Computed values

[SevenNet-l3i5+D3(BJ) (machine-learned potential)] Ag1 F1 Lu1 P1 in No. 160, P = 2 GPa: mean atomic volume = 15.8 Å3/atom
[PBEsol] LiLaHfTiO6 in F-43m, at 10 GPa: me* = 0.56 m₀
[PBE] tetragonal perovskite PbTiO3, +0.75% uniaxial strain parallel to [110]: average transverse strain = -0.399 %
[HSE06@PBE] SrGeTeS6 in P312: calculated electronic band gap = 0.93 eV
[PBEsol] N2 S1 Se1 Sn1 in No. 119: mean atomic volume = 15.4 Å3/atom
[HSE06@PBE] Hf1 O8 Si2 Zr1 in No. 119: calculated Eg^dir = 7.415 eV
[PET-MAD-S 1.6 (machine-learned potential)] LuTlTe2 (lutetium thallium telluride) in No. 140 (remark: doubtful: the cell is unstable against strain in DFT): single-crystal elastic constant C11 = 26.09 GPa, single-crystal elastic constant C12 = 7.84 GPa, single-crystal elastic constant C13 = 12.91 GPa, single-crystal elastic constant C33 = 59.66 GPa, single-crystal elastic constant C44 = -5.55 GPa
[PBE] C1 Cd1 Se1 Zr1 in No. 156, -1% uniaxial strain parallel to [0001]: lowest ω_opt(Γ) (< 0 if imaginary) = 73.43 cm^-1
[vdW-DF-cx] Hf1 S3 Se3 Zr1 in No. 6: mean atomic volume = 21.6 Å3/atom
[SCAN] Al1 B3 N4 in No. 115: calculated Eg^dir = 4.011 eV
[PBEsol] Cr3GaO (chromium gallium oxide) in No. 221, at the lattice parameters of Cr3GaN: density of states N(E) averaged over approximately EF ± 0.2 eV = 0.954 states/eV per atom, Hill shear modulus = 124.1 GPa, Young's modulus E in the Hill approximation = 319.7 GPa, single-crystal elastic constant C11 = 520.8 GPa, single-crystal elastic constant C12 = 116.0 GPa, single-crystal elastic constant C44 = 88.50 GPa
[HSE03] As1 B1 Ga1 N1 in No. 187: calculated Eg^dir = 0.375 eV
[r²SCAN+SOC] Li2AuBi in F-43m: mean atomic volume = 19.1 Å3/atom; vs measured: volume = 18.38 Å³/atom (diffraction)
[PBEsol] Hf2Zr3N5 in C2/m, +2.4% biaxial strain in the (010) plane: lattice constant a = 10.87 Å, lattice constant b = 3.148 Å, c-axis lattice parameter = 8.040 Å, D_calc = 9.714 g/cm3, mean nearest-neighbor separation = 2.256 Å, minimum distance from Hf to its nearest neighbors = 2.237 Å
[PBEsol] D022 TaNi3 in I4/mmm: density of states N(E) averaged over approximately EF ± 0.2 eV = 0.370 states/eV per atom, average vF = 4.432 10⁵ m/s, directionally averaged bare plasma frequency = 4.303 eV, in-plane Drude plasma frequency = 4.536 eV, intraband plasma frequency ωp (E ∥ c) = 3.793 eV, direction-averaged ρλ = 13.23 10⁻¹⁶ Ω m²
[PBEsol] 4H-SiC, P = 3 GPa (remark: without LO-TO splitting): highest Γ-point phonon frequency = 923 cm^-1; vs measured: SiC (3-layer polytype, F-43m) at ambient pressure: highest zone-centre phonon = 795 cm⁻¹ (Raman)
[LDA] vacancy-ordered double perovskite Cs2PtI6, (111) plane strained biaxially by +1.6%: total energy per atom referenced to zero strain = 2.666 meV atom⁻¹, mean in-plane stress (negative in compression) = 0.698 GPa
[r2SCAN] Al2 As1 Bi1 in No. 115: lowest ω_opt(Γ) (< 0 if imaginary) = 69.56 cm^-1
[PET-OMat-S (machine-learned potential)] hexagonal CdTe, biaxially strained by +3% in the (0001) plane, cell otherwise fixed (remark: without LO-TO splitting): highest Γ-point phonon frequency = 125 cm^-1; vs measured: unstrained CdTe (F-43m): highest zone-centre phonon = 141 cm⁻¹ (Raman scattering)
[PBEsol] KCrAs2O7 in C2, -1.5% biaxial strain in the (001) plane (remark: doubtful: the cells may differ in a second way, such as a distortion that only some of them made, so their differences needn't come from the stated change): mean atomic volume = 17.9 Å3/atom
[PBEsol] Zn2STe in R3m, +0.75% uniaxial strain along [0001]: mean atomic volume = 24.1 Å3/atom
[r2SCAN] Pt3Pd2Ni3Si4 (platinum palladium nickel silicide) in No. 6: density of states N(E) averaged over approximately EF ± 0.4 eV = 0.194 states/eV per atom
[PBE+U] Mn3SeO6 in R-3: density of states N(E) averaged over approximately EF ± 0.4 eV = 0.233 states/eV per atom, spin polarisation in the vicinity of the Fermi level = 99.53 %, largest single-site spin moment (m_max) = 4.212 Bohr magnetons
[HSE06@PBE] Br1 F1 Hf2 N2, atomically thin sheet (remark: doubtful): electron affinity = 3.53 eV
[PBE] Zn3PbSn2P6 (zinc lead tin phosphide) in No. 115: Hill shear modulus = 36.87 GPa, Young's modulus E in the Hill approximation = 92.44 GPa, single-crystal elastic constant C11 = 121.0 GPa, single-crystal elastic constant C12 = 22.41 GPa, single-crystal elastic constant C13 = 45.86 GPa, single-crystal elastic constant C33 = 93.11 GPa
[PBEsol] Cu3PSb in P3m1, at 2 GPa: density of states N(E) averaged over approximately EF ± 0.2 eV = 0.524 states/eV per atom
[HSE06@PBE] Sr2LaNbO6 in Pmm2: calculated electronic band gap = 3.97 eV
[PBE] C1 Ge1 Si2 in No. 115, (001) plane strained biaxially by -2%: strain component in the direction normal to (001) = 1.478 %
[PBE] TiSi2O6 in C222: distance from titanium to the furthest atom in its first coordination sphere = 1.815 Å
[PBEsol] InGaSb2 (indium gallium antimonide) in No. 156, sheared by +3% between the [11-20] and [1-100] axes: total energy per atom referenced to zero strain = 2.053 meV atom⁻¹, shearing stress = 0.693 GPa
[PBEsol] LiMnPO4 in Pnma (remark: not the ground state): lattice constant a = 10.39 Å, lattice constant b = 6.078 Å, c-axis lattice parameter = 4.719 Å, D_calc = 3.497 g/cm3, mean nearest-neighbor separation = 1.708 Å, minimum distance from O to its nearest neighbors = 1.534 Å; vs measured: a = 10.456 Å (olivine, powder XRD, on the paper's own axes), density = 3.34 g/cm³ (lithiophilite)
[PBE] TiTa2Ni3 in P-3: lattice constant a = 7.365 Å, c-axis lattice parameter = 5.406 Å